Computed values

1. BSb, sheet: PBE electron affinity χ 4.27 eV
2. BP (P$\bar{6}$m2), +1% isotropic strain within the (0001) plane: LDA frequency of the lowest Γ-point optical mode (negative values denote imaginary frequencies) 41.15 cm-1
3. N$_{2}$O$_{2}$Sc$_{2}$W (P$\bar{6}$m2): MACE-MPA-0 (machine-learned potential) (remark: without LO-TO splitting) maximum zone-center phonon frequency (no LO-TO splitting) 598 cm-1
4. TeO2, sheet: GLLB-SC effective mass of electrons 0.71 m0
5. Cd$_{2}$CoMgO$_{4}$ (Cm): HSEsol highest spin moment of any atom 2.441 μB
6. CoNi (P4/mmm), ε$_{biax}$ = +1.5% in the (001) plane, all other strains zero: EAM (force field) ΔE vs. the undeformed cell 6.353 meV atom⁻¹, average in-plane stress (σ$_{xx}$ + σ$_{yy}$)/2 (tensile > 0) 5.951 GPa
7. GeO$_{4}$Zr (Cmmm): PBE (remark: without LO-TO splitting) maximum zone-center phonon frequency (no LO-TO splitting) 756 cm-1 [expt.: GeO4Zr (I41/a): highest zone-centre phonon 802 cm⁻¹ (powder, Raman spectroscopy)]
8. TiTaNbRu3 (Pmm2), at 2 GPa: r2SCAN cell volume per atom 15.2 A^3/atom